Calculated properties

crystal	space group	case	method	remark	result	expt.
HfSeTe	P3m1	at 2 GPa	PBE+D3(BJ)	-	D(EF) 0.268 states/eV per atom; avg. Fermi velocity vF 4.394 10⁵ m/s	-
Ag2Se	Pn-3m	at 0.5 GPa	LDA	-	length of lattice vector a 5.502 angstrom; volumetric mass density 5.877 g/cc; average nearest-neighbor distance ⟨dNN⟩ 2.382 angstrom; shortest center-to-vertex distance in the Ag coordination polyhedron 2.382 angstrom; longest Ag–neighbour distance in the first coordination sphere 2.382 angstrom; (V − V0)/V0 -0.932 %	Ag2Se (orthorhombic, P212121) at ambient pressure: density 8.2 g/cm³
hexagonal WSi2	P6222	-2.4% biaxial strain in the (0001) plane	PBE	without LO-TO splitting	top zone-centre optical mode 440 1/cm	WSi2 (I4/mmm): highest zone-centre phonon 450 cm⁻¹ (film, Raman scattering)
Ga2TeSe	P42/mcm	-	PET-MAD-S 1.6 (machine-learned potential)	-	frequency of the highest optical mode at Γ in the computed cell 268.7 1/cm; energy per atom referenced to the Fmmm atomic arrangement 3.481 meV atom⁻¹	-
Ti8CN7	Cmmm	-	r2SCAN	-	V/N 10 A^3/atom	-
MoWCo4	P-6m2	-	PET-OMat-S (machine-learned potential)	without LO-TO splitting	top zone-centre optical mode 392 1/cm	-
MoSSe	P-3m1	-	PBE	-	computed minimum direct band gap 1.591 eV	-
NaInCl4	R-3m	-	rev-vdW-DF2	-	V/N 24 A^3/atom	-